First-principles data

- ZrVW2 (P4/mmm): HSE12 atomic volume 16.5 A^3/atom
- cubic zirconium gallium nitride (Zr4GaN3) (Pm-3m): MACE-MPA-0 (machine-learned potential) atomic volume 14.3 A^3/atom
- trigonal MgHg3Se2Te2 (P3m1), under an applied pressure of 8 GPa: HSE06 atomic volume 27.9 A^3/atom
- CaIn2Zn2 (Fmmm): PET-OMAD-S (machine-learned potential) atomic volume 21.8 A^3/atom
- CdHg2In3Sb3Te3 (Cm): MACE-MPA-0 (machine-learned potential) bulk modulus 37 GPa
- tetragonal Al2GeS (I-42d): SevenNet-l3i5 (machine-learned potential) arithmetic mean of the Voigt and Reuss shear moduli 17.87 GPa, Young's modulus (Voigt–Reuss–Hill average) 49.12 GPa, elastic stiffness constant C11 81.76 GPa, elastic stiffness constant C12 59.16 GPa, elastic stiffness constant C13 54.19 GPa, elastic stiffness constant C33 86.37 GPa
- rocksalt ZnSe: LDA (remark: without LO-TO splitting) top zone-centre optical mode 90 cm^-1 [experimental value: ZnSe (zinc blende, F-43m): highest zone-centre phonon 205 cm⁻¹ (powder, 300 K, Raman scattering)]
- tetragonal Mg2Hf2Zr intermetallic (I4/mmm): GGA-PBEsol bulk modulus 71 GPa
- rhombohedral Zr3Te2Se (R32): PET-OMat-S (machine-learned potential) atomic volume 23.0 A^3/atom
- LiNbRhTl (F-43m): r²SCAN mh* (harmonic average over directions) 0.318 m₀
- MgScCu2 (P63/mmc): GGA-PBEsol mass density 5.004 g/cm3, mean nearest-neighbor separation 2.570 angstrom, a 4.386 angstrom, cell parameter along the c axis 7.820 angstrom, mean bond length between the Sc site and its 8 nearest neighbours 2.783 angstrom
- rhombohedral CdGaAsS (R3m): LDA (remark: without LO-TO splitting) top zone-centre optical mode 322 cm^-1
- rhombohedral Sc2MoAl3 intermetallic (R-3m): optB88-vdW electronic DOS in a window of about ±0.2 eV centered on the Fermi energy 0.801 states/eV per atom
- orthorhombic yttrium titanium boride (YTiB4) (Immm), keeping the YZrB4 lattice: GGA-PBEsol electronic DOS in a window of about ±0.2 eV centered on the Fermi energy 0.269 states/eV per atom, isotropically averaged Drude plasma energy 4.632 eV, direction-averaged ρλ 13.20 10⁻¹⁶ Ω m²
- trigonal RbPdO6Br (P312), keeping the CsPdO6Br lattice: HSE06 calculated minimum direct energy gap 3.206 eV
- hexagonal YZnGa intermetallic (P63mc): LDA E_form -0.66 eV per atom
- Al4TeSeS2 (R3m), at 2 GPa: rVV10 (remark: without LO-TO splitting) top zone-centre optical mode 460 cm^-1
- tetragonal HfNiAg intermetallic (I4mm): r²SCAN mass density 11.82 g/cm3, mean nearest-neighbor separation 2.685 angstrom, a 3.326 angstrom, cell parameter along the c axis 8.765 angstrom, mean bond length between the Ni site and its 10 nearest neighbours 2.782 angstrom
- rhombohedral NaICl6 (R-3): r2SCAN-L average electron effective mass 2.96 m₀
- L12 MnNi3, +1% [001] uniaxial strain: PET-OMat-S (machine-learned potential) (remark: without LO-TO splitting) top zone-centre optical mode 286 cm^-1
- orthorhombic indium niobium oxide (InNbO4) (Pnc2): RPA@r2SCAN E_form -2.42 eV per atom
- orthorhombic Bi4O4TeS (Cmmm): LAK (remark: doubtful: the cell and its end members may not have kept one structure) E_mix (ref. Bi2O2Te and Bi2O2S, both I4/mmm) 19.86 meV/atom
- monoclinic cadmium tin oxide (Cd2Sn3O8) (C2/m), under an applied pressure of 6 GPa: r2SCAN0 calculated bandgap 4.43 eV
- orthorhombic zirconium indium boride (Zr3InB4) (Pmmm): OFR2 atomic volume 13.0 A^3/atom